Simulation summary

TaCsOI3Br in P1 by HSE06+D3(BJ) => computed E_g^dir 2.076 eV, reciprocal of the direction-averaged inverse hole effective mass 0.798 mₑ, Hill shear modulus 14.13 GPa, polycrystalline Young's modulus (Hill) 34.13 GPa, ν (Hill average) 0.208
Na3KCs2F6 in C2 by HSE => computed E_g^dir 7.547 eV
ZnCd3Te3Se in R3m by HSE => computed E_g^dir 1.504 eV
RuOsP4 in P2/m by GW (G0W0 from HSE06) => computed E_g^dir 1.596 eV
wurtzite ZnO in P63mc, +0.8% biaxial strain in the (10-10) plane by HSE => computed E_g^dir 2.294 eV; vs experiment: unstrained ZnO (P63mc): band gap 3.4 eV
zinc-blende cadmium monosulfide by SOGGA11-X => computed E_g^dir 3.879 eV; vs experiment: band gap 2.4 eV (sphalerite)
germanium ditelluride (GeTe2) in Fdd2 by HSE => computed E_g^dir 1.407 eV
ZnIn2Se4 in P-42m, -2% biaxial strain in the (001) plane by evGW0@PBEsol => computed E_g^dir 1.860 eV; vs experiment: unstrained ZnIn2Se4 (alloy, I-42m): smallest direct gap 1.82 eV
Rb2NaTlI4 in P2/m by HSE => computed E_g^dir 4.247 eV
zinc-blende BeSe in F-43m, +1% biaxial strain in the (001) plane by DSH+SOC => computed E_g^dir 5.679 eV; vs experiment: unstrained BeSe (zincblende, F-43m): smallest direct gap 5.5 eV (direct gap at zone centre)
Sc2CsRbSe4 in P-6m2 by LDA => computed E_g^dir 1.854 eV
chalcopyrite copper indium disulfide, (001) biaxial strain, ε = +2% by N12-SX => computed E_g^dir 1.281 eV, E(ε) − E(0) 3.662 meV per atom, average in-plane normal stress (+ tensile, − compressive) 1.496 GPa; vs experiment: unstrained CuInS2 (chalcopyrite, I-42d): band gap 1.53 eV
ZnCdMgO3 in Imm2 by GGA-PBEsol => computed E_g^dir 0.723 eV
Bi3YO4Se2 in Amm2, (001) biaxial strain, ε = -1% by HSE12s => computed E_g^dir 2.626 eV
Cd5Mg2S7 in R3m by SCAN0 => computed E_g^dir 3.408 eV
ZnMgO2 in P-6m2, ε_[1-100] = +2.4%, uniaxial by TASK => computed E_g^dir 3.514 eV; vs experiment: ZnMgO2 (alloy, P63mc): band gap 4.5 eV (film)